First-principles data

ordered IrSbTe$_{0.25}$Se$_{0.75}$ [R3] was studied in DFT-PBEsol, where its lowest Γ-point phonon frequency excluding acoustic modes (imaginary reported as negative) equals 93.66 cm-1, its ⟨ε$_{∞}$⟩ equals 19.07 and its isotropically averaged refractive index n(λ → ∞) equals 4.366. Within DFT-PBEsol, Fe$_{2}$Pd$_{4}$CuPt [Cmmm] (under 8 GPa pressure) is found to have a lowest Γ-point phonon frequency excluding acoustic modes (imaginary reported as negative) of 61.65 cm-1. AsCl2Br [P1] (at 8 GPa) was studied in rVV10 (remark: without LO-TO splitting), where its ω$_{max}$(Γ) equals 321 cm-1. Within PET-MAD-S 1.6 (machine-learned potential), Hf$_{2}$ZrRh [P4/mmm] is found to have an atomic volume of 19.9 A^3/atom. Lu$_{2}$ZrO$_{5}$ [C2/c] was studied in WC, where its conduction-band effective mass equals 1.77 m0. CsRb3N6I2 [P4] was studied in DFT-PBEsol, where its E$_{form}$ equals -0.70 eV per atom. Al$_{2}$B [P$\bar{3}$m1] was studied in MS0, where its E$_{form}$ equals 0.00 eV per atom. Within DFT-PBEsol, MnAlSn [Pnma] (-1.6% isotropic strain within the (001) plane) is found to have a computed smallest valence-to-conduction band gap at the same k-point of 0.504 eV. wurtzite InP [P63mc] (+1.5% uniaxial strain along [1-100]) was studied in DFT (r2SCAN), where its lattice parameter a equals 4.210 Å, its c lattice constant equals 6.826 Å, its mass density equals 4.670 g/cm³, its mean nearest-neighbour (NN) spacing equals 2.559 Å, its shortest P–X distance (X in the first shell) equals 2.559 Å and its longest P–neighbour distance in the first coordination sphere equals 2.569 Å. Experimentally, InP (P63mc) has a = 4.142, c = 6.801 Å (nanostructure, X-ray diffraction). Experimentally, unstrained InP (F-43m) has a density of 4.78 g/cm³ (single crystal, 298 K). ordered Na$_{1.5}$Rb$_{0.5}$AgBi [Pm] was studied in revPBE0, where its computed energy band gap equals 1.30 eV. MgLaPd$_{2}$Ge [I$\bar{4}$m2] was studied in DFT (LDA), where its E$_{form}$ equals -0.72 eV per atom. Within HSE06+BSE, LiScO2 [I-42d] is found to have a binding energy E$_{b}$ of the lowest-energy direct exciton of 1.113 eV, a first bright exciton energy E$_{X}$ of 5.409 eV and a 589 nm refractive index with excitonic contributions included of 1.925. Ti$_{3}$Pt [Pm$\bar{3}$n] was studied in DFT (r2SCAN), where its lattice parameter a equals 5.022 Å, its mass density equals 8.880 g/cm³, its mean nearest-neighbour (NN) spacing equals 2.585 Å, its shortest Pt–X distance (X in the first shell) equals 2.807 Å and its longest Pt–neighbour distance in the first coordination sphere equals 2.807 Å. Measurements on Ti3Pt (Pm-3n) find a = 5.032 Å (A15). SnGeTe [P4/nmm] was studied in MACE-MPA-0 (machine-learned potential), where its E$_{form}$ equals 0.05 eV per atom. SrCaAuCu [Amm2] was studied in DFT-PBEsol, where its mean density of states in a window of roughly ±0.2 eV centred on E$_{F}$ equals 0.549 states/eV per atom, its Fermi-surface average of v$_{F}$ equals 4.880 10⁵ m/s, its shear modulus (VRH average) equals 19.34 GPa, its polycrystalline Young's modulus (Hill) equals 50.23 GPa, its direction-averaged Drude plasma frequency equals 4.242 eV and its ρ × λ (directional average) equals 15.85 10⁻¹⁶ Ω m². CdLa$_{2}$VO$_{6}$ [R$\bar{3}$] was studied in r2SCAN+D3(BJ), where its E$_{form}$ equals -2.96 eV per atom.